DFT results

[PET-OMat-S (machine-learned potential)] Fe3CoNi4 (P4/mmm): formation enthalpy = -0.05 eV per atom
[EV93] intermetallic MnFe3Ni8 (Fmmm): magnetization M = 1.38 Bohr magnetons per atom
[PBEsol] intermetallic WNi4Al (F-43m) (remark: doubtful): magnetization M = 0.09 Bohr magnetons per atom
[HSE06] Ca2PdPtAu2Al4 (Amm2): calculated band gap E_g = 0.00 eV
[r²SCAN] intermetallic VMo8 (I4/mmm), (001) plane strained biaxially by +2.4% (remark: doubtful): ΔE vs. the undeformed cell = 27.74 meV per atom
[HSE06] RbKCdO2 (I4mm), +3% biaxial strain in the (001) plane, other dimensions held: strong-absorption onset (α = 10 μm⁻¹) = 4.190 eV, 589 nm reflectivity = 7.496 %, 589 nm refractive index = 1.754, Im(ñ) at 589 nm = 0.000, 193 nm refractive index = 1.474, Im(ñ) at 193 nm = 1.254
[PET-OMat-S (machine-learned potential)] intermetallic Pd3Pb (Pm-3m): mean atomic volume = 17.4 Å3/atom [experiment: volume 16.16 Å³/atom (diffraction)]
[HSE06] potassium silver oxide KAgO2 (Pmmm): formation enthalpy = -0.57 eV per atom
[PET-OMat-S (machine-learned potential)] intermetallic Mn2IrNi3Ga2 (P-4m2): G_H = 66.27 GPa, isotropic Young's modulus in the Voigt–Reuss–Hill (VRH) scheme = 174.9 GPa, elastic constant C11 = 233.7 GPa, elastic constant C12 = 91.76 GPa, elastic constant C13 = 151.5 GPa, elastic constant C33 = 207.5 GPa
[PBEsol] BaFeRhO6 (P312) (remark: doubtful): transverse wave speed c_T in a polycrystalline solid = 2.679 km s⁻¹, Θ_D (elastic) = 373.6 K
[PET-OMat-S (machine-learned potential)] Ag2In3Bi (Fmm2): bulk elastic modulus = 43 GPa
[vdW-DF-cx] GaKS4Si (I-4) (remark: doubtful: it includes the strain energy of another functional's geometry): formation enthalpy = -0.96 eV per atom
[HSE06] FO3Pb2Sc (P4/nmm): density = 7.973 g/cm^3, average nearest-neighbor distance ⟨d_NN⟩ = 2.180 Å, a-axis lattice constant = 4.093 Å
[SevenNet-l3i5 (machine-learned potential)] intermetallic Eu2Ni3 (P-3m1) (remark: doubtful: it relaxed to a cell whose proportions differ from the given one's by over 8%): formation enthalpy = -0.24 eV per atom
[PBEsol+D3] Al6Si5 (R-3c): calculated smallest direct gap = 0.909 eV
[HSEsol] Br6PdSe2 (P-1): calculated band gap E_g = 2.21 eV
[PBEsol] silver copper selenide Ag3CuSe2 (R-3m): calculated smallest direct gap = 1.177 eV
[HSE06] scandium indium sulfide ScIn3S6 (R-3), (10-10) plane strained biaxially by +1%: calculated band gap E_g = 2.02 eV
[r2SCAN+rVV10] hafnium tin tungsten selenide HfSn2WSe8 (P3m1): mean density of states in a window of roughly ±0.4 eV centred on E_F = 0.202 states/eV per atom
[WC] strontium titanium iron oxide Sr3TiFe2O9 (P4/mmm): magnetization M = 0.45 Bohr magnetons per atom
[AM05] intermetallic Co2Pd2Mn (I4mm): mean density of states in a window of roughly ±0.2 eV centred on E_F = 0.970 states/eV per atom, spin polarization around the Fermi energy = -17.02 %, largest atomic spin magnetic moment = 3.357 μ_B
[AM05] thallium rubidium potassium chloride TlRbK2Cl4 (P2/m): calculated smallest direct gap = 4.260 eV
[SG4] copper silver antimonide CuAg6Sb2 (P-62m): formation enthalpy = 0.14 eV per atom
[PET-OMat-S (machine-learned potential)] AlIn5P4Sb2 (Pmm2): lowest optical-branch frequency at the BZ center (negative for an imaginary mode) = 38.95 cm-1
[HSE06] LaRuPb (P4/nmm) (remark: without LO-TO splitting): highest Γ-point phonon frequency = 172 cm-1
[MACE-MPA-0 (machine-learned potential)] intermetallic V4WIn3 (P4/mmm): mean atomic volume = 17.4 Å3/atom
[rev-vdW-DF2] lead hydride PbH4 (C2/c), under an applied pressure of 2 GPa: calculated smallest direct gap = 3.255 eV
[HSE06] Mo2PtSe2Te4 (P-6m2), (0001) plane strained biaxially by -2%: mean density of states in a window of roughly ±0.2 eV centred on E_F = 0.259 states/eV per atom
[r²SCAN] GeTe2Zn (P4/mmm): calculated band gap E_g = 0.00 eV
[optB86b-vdW] Ta2Sn2S7Se (P3m1) (remark: doubtful: it includes the strain energy of another functional's geometry): formation enthalpy = -0.78 eV per atom
[PET-MAD-S 1.6 (machine-learned potential)] AgCd2GaSe4 (Pm): mean atomic volume = 27.2 Å3/atom
[r²SCAN] As2Ca2Cl2OTi2 (I4/mmm), +1.5% biaxial strain in (001), no Poisson relaxation: calculated band gap E_g = 0.00 eV